compound & space group & method & r2SCAN gap without the coupling [eV] & experiment \\
\hline
monoclinic Pb$_{2}$Tl$_{2}$Se$_{3}$ & C2/m, no. 12 & r²SCAN & 0.54 & - \\
monoclinic C$_{6}$H$_{5}$NO$_{4}$S & P2$_{1}$/c, no. 14 & r²SCAN & 2.59 & - \\
tetragonal TiCu$_{2}$Cs$_{2}$S$_{4}$ & P4$_{2}$/mcm, no. 132 & r²SCAN & 1.77 & - \\
triclinic Rb$_{2}$IClF$_{6}$ & P1, no. 1 & r²SCAN & 3.86 & - \\
monoclinic In$_{6}$CaTe$_{10}$ & C2, no. 5 & r²SCAN & 1.36 & - \\
NiZrSnS3 & P21/m & r²SCAN & 0.32 & - \\
monoclinic AgBaB$_{3}$S$_{6}$ & Cc, no. 9 & r²SCAN & 2.59 & - \\
monoclinic Nb$_{3}$Mg$_{5}$La$_{7}$BaO$_{24}$ & Cm, no. 8 & r²SCAN & 3.50 & - \\
monoclinic BeLi$_{4}$O$_{3}$ & Cc, no. 9 & r²SCAN & 5.33 & - \\
trigonal SrCsAsBr$_{6}$ & P312, no. 149 & r²SCAN & 3.44 & - \\
Fischer's salt (K$_{3}$CoN$_{6}$O$_{12}$) & - & r²SCAN & 3.11 & - \\
trigonal La$_{2}$TeO$_{6}$ & P321, no. 150 & r²SCAN & 3.58 & La2TeO6 (P212121): optical gap = 4.3 eV (roughly, at an unstated temperature, from a diffuse-reflectance Tauc plot, on a powder) \\
orthorhombic PaNiTlS$_{3}$ & Cmcm, no. 63 & r²SCAN & 0.59 & - \\
orthorhombic SnCO$_{3}$ & Pnma, no. 62 & r²SCAN & 2.99 & - \\
cubic Ga$_{6}$Ba$_{4}$O$_{12}$S & I$\bar{4}$3m, no. 217 & r²SCAN & 2.76 & - \\
rhombohedral Si$_{3}$H & R$\bar{3}$m, no. 166 & r²SCAN & 1.06 & - \\
BaCuAsSe₃ & P2₁/m & r²SCAN & 0.18 & - \\
rhombohedral AuTlCl$_{2}$ & R$\bar{3}$m, no. 166 & r²SCAN & 2.58 & - \\
HgHfCl6 & R-3 & r²SCAN & 2.59 & - \\
o'-P$_{2}$O$_{5}$ & Pnma, no. 62 & r²SCAN & 6.22 & P2O5 (amorphous): optical gap = 8.6 eV (UV absorption edge) \\
monoclinic Zn$_{2}$CdNa$_{2}$O$_{4}$ & C2/m, no. 12 & r²SCAN & 1.44 & - \\
orthorhombic TaYLa$_{2}$O$_{7}$ & Cmcm, no. 63 & r²SCAN & 3.95 & - \\
monoclinic LiK$_{2}$AsO$_{4}$ & C2/m, no. 12 & r²SCAN & 4.80 & - \\
triclinic C$_{24}$H$_{12}$B$_{2}$N$_{4}$S$_{4}$ & P$\bar{1}$, no. 2 & r²SCAN & 0.56 & - \\